Task: estimate the GGA-PBEsol result for Ag₂CuTi [#156].
Answer: calculated density 8.834 g/cm^3, average nearest-neighbour interatomic distance 2.706 angstrom, unit cell dimension a 2.790 angstrom, lattice constant c 9.120 angstrom and Ti-site bond length averaged over the 12 nearest neighbours 2.782 angstrom

Q: What does GGA-PBEsol give for Rh2CuAl [P4/mmm]?
A: The calculated density is 9.602 g/cm^3, the average nearest-neighbour interatomic distance is 2.553 angstrom, the unit cell dimension a is 4.165 angstrom, the lattice constant c is 2.955 angstrom and the Rh-site bond length averaged over the 12 nearest neighbours is 2.684 angstrom.

In experiments on ScRu (Pm-3m), the density is 7.4 g/cm³ (B2) and a = 3.203 Å (experimental lattice constant quoted from earlier work).
Task: estimate the GGA-PBEsol result for B2 ScRu.
Answer: calculated density 7.635 g/cm^3, average nearest-neighbour interatomic distance 2.743 angstrom, unit cell dimension a 3.167 angstrom and Sc-site bond length averaged over the 8 nearest neighbours 2.743 angstrom

Q: What does r2SCAN meta-GGA give for Cs₂GeH₆ [#225]?
A: The calculated density is 3.590 g/cm^3, the average nearest-neighbour interatomic distance is 1.995 angstrom, the unit cell dimension a is 8.606 angstrom and the average distance from the H site to its first coordination shell is 1.686 angstrom.

Experiment gives CdSO4 (orthorhombic, Pmn21) a density of 4.691 g/cm³.
Task: estimate the GGA-PBEsol result for CdSO₄ [#82].
Answer: calculated density 3.249 g/cm^3, average nearest-neighbour interatomic distance 1.601 angstrom, unit cell dimension a 5.289 angstrom and Cd-site bond length averaged over the 4 nearest neighbours 2.168 angstrom

As measured, NiSb (P63/mmc) has a density of 8.23 g/cm³ (breithauptite, specific gravity) and a = 3.946, c = 5.148 Å (breithauptite).
Task: estimate the GGA-PBEsol result for breithauptite (NiSb).
Answer: calculated density 8.903 g/cm^3, average nearest-neighbour interatomic distance 2.562 angstrom, unit cell dimension a 3.917 angstrom, lattice constant c 5.065 angstrom and Sb-site bond length averaged over the 6 nearest neighbours 2.592 angstrom

Q: What does r2SCAN meta-GGA give for TaRuRhAl [#99]?
A: The calculated density is 11.77 g/cm^3, the average nearest-neighbour interatomic distance is 2.617 angstrom, the unit cell dimension a is 3.002 angstrom, the lattice constant c is 6.448 angstrom and the Ta-site bond length averaged over the 14 nearest neighbours is 2.880 angstrom.

Measurements on PbFCl (P4/nmm) find a density of 7.05 g/cm³ (matlockite) and a = 4.106, c = 7.23 Å (matlockite, 299 K, X-ray diffraction).
Task: estimate the GGA-PBEsol result for matlockite (PbFCl).
Answer: calculated density 7.325 g/cm^3, average nearest-neighbour interatomic distance 2.699 angstrom, unit cell dimension a 4.063 angstrom, lattice constant c 7.185 angstrom and Pb-site bond length averaged over the 4 nearest neighbours 2.519 angstrom